Simulation summary

When bulk SnZnO3 (R-3) is measured, the band gap is 3.7 eV (powder, optical absorption). At the PBE+D3 level, the (0001) surface plane of ilmenite SnZnO3 (9.5 Å slab) shows a calculated bandgap energy of 1.91 eV. Measurements on As2Se3 (amorphous) find an optical gap of 1.76 eV (Tauc plot). According to PBEsol+D3, As2Se3 (C2/m, #12) has a calculated bandgap energy of 0.42 eV.